When antimony replacing sulfur (Sb_S) (site 2 of 3) in ordered SnS1.5Se0.5 in Imm2, no. 44 (site fraction 1/12) is calculated with PBEsol, the calculated highest occupied to lowest unoccupied eigenvalue gap is 0.000 eV.
We ran PBEsol on Ge5Si in P3m1, no. 156 and found that its calculated highest occupied to lowest unoccupied eigenvalue gap is 0.037 eV.
Measurements on Ba2MnMoO6 (Fm-3m) find an ordered moment of 3.87 μB (for Mn, in a non-collinear model, at 1.5 K, by neutron diffraction, on a powder). When Ba2MnMoO6 in Fm-3m is calculated with HSE06, the calculated highest occupied to lowest unoccupied eigenvalue gap is 0.137 eV and the maximum atom-resolved spin moment is 4.449 Bohr magnetons.
When tantalum replacing tungsten (Ta_W) (site 3 of 3) in ordered WS1.5Se0.5 in P-6m2, no. 187 (25% Ta-doped) is calculated with LDA, the calculated highest occupied to lowest unoccupied eigenvalue gap is 0.000 eV.